How well do first-principles methods describe Fe3GaTe2 (P63/mmc)?

Net moment. Calculations give 1.223 μB/atom with r2SCAN and 0.982 μB/atom with PBE. Experiment gives 0.8403 μB (saturation moment per atom, single crystal, 3 K, vibrating sample magnetometry) and 0.8039 μB (saturation moment per atom, hexagonal layered, 2 K, SQUID magnetometry).